InGa3AlAs5 in Cm, neutral Ga vacancy (site 3 of 3), 30-atom cell, from the pure elements / PET-OMat-S (machine-learned potential) / ΔEf: 3.17 eV
AuCu3-type ScPd3, V_Sc^{0} defect, 32-atom supercell / PBEsol (remark: doubtful) / D(E) averaged from about 0.4 eV below to about 0.4 eV above EF: 0.729 states/eV per atom
FeB-type TiSi in Pnma, (100) surface, 6.5 Å film / PBE / mean nearest-neighbour (NN) spacing: 2.447 Å / film thickness (nucleus to nucleus): 4.848 Å / shortest nearest-neighbor distance: 2.380 Å
NbFeSb in F-43m, (110) surface, 8.4 Å film / PBE (remark: doubtful) / work function: 4.14 eV
α-CsReO4 in I41/amd / r2SCAN / calculated minimum direct energy gap: 4.602 eV
ordered Ta0.5Nb0.5C in No. 123, Nb_Ta^{0} defect, 32-atom supercell / PBE / D(E) averaged from about 0.4 eV below to about 0.4 eV above EF: 0.339 states/eV per atom
ordered In0.5Ga0.5As0.875P0.125 in No. 6 / PET-OMAD-S+D3(BJ) (machine-learned potential) / K0: 64 GPa
Ca2Sn in No. 62, Sr_Ca defect (4-fold site), 1 of 16 replaced / HSE06 (remark: doubtful: the step to a band edge, which was taken from another method's bands, may not hold here) / calculated E_gap (HOMO-LUMO): 0.000 eV
TaC in No. 71 / PET-MAD-S 1.6 (machine-learned potential) / average volume per atom: 11.1 Å³/atom; vs measured: TaC (Fm-3m): volume 11.04 Å³/atom (diffraction)
(010)-oriented PtNiGeSi surface in No. 26, t_film = 18.0 Å / LDA / calculated bandgap: 0.00 eV
CoNiGe2Si2 in R-3m, (11-20) surface, 7.7 Å film / PBEsol / mean nearest-neighbour (NN) spacing: 2.334 Å / film thickness (nucleus to nucleus): 6.038 Å / shortest nearest-neighbor distance: 2.267 Å
PtS2, V_S^{0} defect in a sheet, in-plane strain εxx = εyy = +2%, 36 atoms per cell / PBEsol (remark: doubtful) / electron affinity: 5.01 eV
(001)-oriented B11 TiCu surface, t_film = 11.7 Å / WC (remark: doubtful: it includes the strain energy of another functional's geometry) / E_surf: 2.71 J/m²
(001)-oriented tetragonal scheelite BiVO4 surface, t_film = 8.7 Å / PBEsol / E_surf: 0.48 J/m²
Ga2TeSe in P3m1, sheet, 1 layer / PBE+D3 / calculated minimum direct energy gap: 1.244 eV; vs measured: GaTe0.5Se0.5 (alloy, monoclinic, C2/m): band gap 1.8 eV (nanostructure, photoluminescence)
TaGa3 in No. 139 / PBE / lattice parameter along the a axis: 3.831 Å / lattice constant c: 8.755 Å / mass per unit volume: 10.09 g cm⁻³ / mean nearest-neighbour (NN) spacing: 2.709 Å / mean nearest-neighbour (NN) distance of gallium for a coordination number of 12: 2.842 Å; vs measured: a = 3.796, c = 8.704 Å (D022)
wurtzite AlP in P63mc, (10-10) surface, 10.1 Å film / HSE06 (remark: doubtful: the step to a band edge, which was taken from another method's bands, may not hold here) / electron affinity: 3.60 eV
MgRuSn4 in No. 140 / PBEsol (remark: doubtful) / D(E) averaged from about 0.4 eV below to about 0.4 eV above EF: 0.214 states/eV per atom
(11-20)-oriented ordered Mg0.5Cd0.5S0.5Se0.5 surface in No. 156, t_film = 12.5 Å / PBE0@PBE / calculated bandgap: 3.44 eV
(0001)-oriented hcp Zn surface in No. 194, t_film = 7.4 Å / PBE+D3(BJ) / D(E) averaged from about 0.2 eV below to about 0.2 eV above EF: 0.197 states/eV per atom
Co4Ni3Cu5 in No. 25 / LDA / D(E) averaged from about 0.4 eV below to about 0.4 eV above EF: 1.072 states/eV per atom / degree of spin polarisation around EF: -58.30 % / maximum local spin moment: 1.681 μB
Ti2CrN3 in Immm / SCAN / D(E) averaged from about 0.4 eV below to about 0.4 eV above EF: 0.358 states/eV per atom / degree of spin polarisation around EF: -17.23 % / maximum local spin moment: 2.420 μB
GeSb2Se4 in No. 166, Se_i^{0} defect, relative to the pure elements, supercell of 28 atoms / PBEsol / ΔEf: 1.57 eV
(11-20)-oriented GaBSb2 surface in No. 156, t_film = 4.0 Å / PBEsol / E_vac − E_VBM: 5.06 eV